Simulation summary

r²SCAN+D3(BJ) predicts that ordered Sn0.5Ge0.5SSe (space group No. 8) has an E_form of -0.35 eV/atom. DFT-r2SCAN predicts that EuCo2P2 (space group No. 139) (remark: doubtful: it relaxed to a cell whose proportions differ from the given one's by over 8%) has an E_form of -0.94 eV/atom. r²SCAN+D3(BJ) predicts that CuInS2 (space group No. 62) (remark: doubtful: it includes the strain energy of another functional's geometry) has an E_form of -0.63 eV/atom. When CuInS2 (I-42d) is measured, the formation enthalpy is -221.7 kJ/mol. DFT-r2SCAN predicts that Sc5Sb4S (space group Immm) has an E_form of -1.28 eV/atom.